Simulation summary

Compound, Space group, Functional, Mean atomic volume [Å3/atom], measured
Hf3Si2, "P4/mbm, #127", optB86b-vdW, 17.8, -
LiNb2O5, "P-1, #2", DFT-r2SCAN, 11.4, -
Heusler Co2ZnGe, -, DFT-r2SCAN, 11.5, -
MgZnSiTe4, I-4, DFT-r2SCAN, 31.4, -
Ag2CuPTe4, "I-4, #82", HSEsol, 27.8, -
RbOH·H2O, Cmc21, optB86b-vdW, 11.5, -
Ti4ZnGa5, "P4/m, #83", DFT-r2SCAN, 15.4, -
As3Se2, "R-3m, #166", vdW-DF-cx, 20.8, -
Hf7Rh3, "P4/mmm, #123", DFT-r2SCAN, 18.9, -
MgAu2O4, "I41/amd, #141", r2SCAN+U, 14.5, -
Ta2V2CN, "Cm, #8", DFT-r2SCAN, 12.2, -
tetragonal Sr2ZnMoO6, -, r2SCAN+rVV10, 12.3, volume = 12.46 Å³/atom (diffraction)
Bi3TaO7, "P-1, #2", r2SCAN+rVV10, 15.1, -
Sr3Zr2O7, "Cmcm, #63", DFT-r2SCAN, 14.8, -
ZnInSbTe, "R3m, #160", HSE06+D3, 30.7, -
CrPt6Al, P4/mmm, DFT-r2SCAN, 14.8, -